With r²SCAN, we obtain for Ba3BiO (Pm-3m, no. 221) (biaxial ε_∥ = +1%, (111) plane) a V/N of 32.7 Å³/atom.
Calculations on ordered Sn0.8Ge0.2Se (I4, no. 79) with PBEsol yield a V/N of 25.6 Å³/atom.
Calculations on nickel gallium sulfide (C2/m, no. 12) with rev-vdW-DF2 yield a V/N of 19.4 Å³/atom.
With HSE06+D3(BJ), we obtain for C14N2H6SeO (P1, no. 1) a V/N of 10.5 Å³/atom.
Calculations on Cd7STe6 (R3m, no. 160) (biaxial ε_∥ = +1%, (0001) plane) with PET-OMAD-S (machine-learned potential) yield a V/N of 33.2 Å³/atom.
With r²SCAN, we obtain for ordered PbS0.5Se0.5 (P4/mmm, no. 123) a V/N of 28.1 Å³/atom.
With PBEsol, we obtain for BaInNi4O7 (F-43m, no. 216) a V/N of 12.5 Å³/atom.
Calculations on Hf3S2SeTaTe5 (Pm, no. 6) with HSE06+D3(BJ) yield a V/N of 25.0 Å³/atom.
With PBEsol, we obtain for ordered Ba0.5Sr0.5TiO3 (Pmm2, no. 25) a V/N of 12.2 Å³/atom.
Calculations on SiO2 (P6322) (-3% uniaxial strain along [1-100]) with Vashishta (force field) yield a V/N of 14.2 Å³/atom. Experiment gives unstrained SiO2 (P3221) a volume of 12.56 Å³/atom (298 K, diffraction).
Calculations on AlGeMn2Rh2Ti2 (P-4m2, no. 115) with PET-OMat-S (machine-learned potential) yield a V/N of 13.5 Å³/atom.
Calculations on PbSe2Ta (P63/mmc, no. 194) with BEEF-vdW yield a V/N of 25.3 Å³/atom. In experiments on PbSe2Ta (P-6m2), the volume is 23.96 Å³/atom (diffraction).
With PBEsol, we obtain for Cd5S3Se3Zn (P3m1, no. 156) (biaxial ε_∥ = -0.75%, (10-10) plane) a V/N of 25.4 Å³/atom.
With Stillinger-Weber (force field), we obtain for ordered Zn0.75Hg0.25Se (Pmm2, no. 25) (ordered variant in Pm) a V/N of 24.0 Å³/atom.
With PBEsol, we obtain for MnGe (P6/mmm) (spins ferromagnetic) a V/N of 14.5 Å³/atom.
Calculations on SiS2 (I-42d) (at 6 GPa) with CHGNet 0.3.0 (machine-learned potential) yield a V/N of 19.3 Å³/atom. Experiment gives SiS2 (I-42d) at ambient pressure a volume of 21.34 Å³/atom (diffraction).